DFT results

With WC, we obtain for Fe2In3 (space group P-3m1) (-1% biaxial strain in the (0001) plane) a calculated bandgap energy of 0.00 eV.
Measurements on unstrained LaLuO3 (perovskite, Pnma) find an optical gap of 5.6 eV. Calculations on lanthanum lutetium oxide (LaLuO₃) (space group P3m1) (under biaxial strain of +1.6% in the (11-20) plane) with vdW-DF-C09 yield a calculated bandgap energy of 3.96 eV.
As measured, Pu (phase not stated) has a band gap of 0 eV (metallic, no gap). With HSE06, we obtain for plutonium (Pu) (space group Fm-3m) (remark: not the ground state) a calculated bandgap energy of 0.00 eV.
Calculations on C8H6N2O2S4 (space group P-1) (at 1 GPa) with HSE06+D3 yield a calculated bandgap energy of 1.83 eV.
Measurements on unstrained NbSe2 (P63/mmc) find a band gap of 0 eV (a metal, no gap). With HSE06+D3(BJ), we obtain for 1T-niobium(IV) selenide (space group P-3m1) (uniaxially strained by +1.2% along [11-20]) a calculated bandgap energy of 0.00 eV.
Calculations on RaCr₂Bi₂ (space group I4/mmm) (under biaxial strain of +1% in the (110) plane) with HSE06 yield a calculated bandgap energy of 0.00 eV.
Calculations on NaYSn2O6 (space group P4/mmm) with HSEsol yield a calculated bandgap energy of 3.26 eV.
Calculations on NbVReMoB4 (space group Amm2) (+1% biaxial strain in the (100) plane) with rMS-RPBEl yield a calculated bandgap energy of 0.00 eV.
As measured, Ba2ScTaO6 (Fm-3m) has a band gap of 4.66 eV (powder, diffuse reflectance). Calculations on Ba₂ScTaO₆ (space group P4/mmm) with HSE06 yield a calculated bandgap energy of 2.37 eV.
With HSE06, we obtain for Rh₂CoBi (space group I4/mmm) (uud state) a calculated bandgap energy of 0.00 eV.
With HSE06, we obtain for Ba₂MgSeO₆ (space group Fm-3m) (under biaxial strain of -2.4% in the (001) plane) a calculated bandgap energy of 2.67 eV.
Calculations on PbHg₃Se₃Te (space group Pmm2) with r2SCANh yield a calculated bandgap energy of 1.18 eV.
With r2SCAN, we obtain for Zr₄Li (space group C2/m) a calculated bandgap energy of 0.00 eV.
With r2SCAN, we obtain for Pb₃Be₂S₅ (space group C2/m) a calculated bandgap energy of 0.87 eV.
Calculations on Mo₂Ru₇Co (space group P3m1) with HSEsol yield a calculated bandgap energy of 0.00 eV.
With B3LYP, we obtain for C₆H₁₁I₃N₂O (space group P2₁/c) (P = 2 GPa) a calculated bandgap energy of 3.22 eV.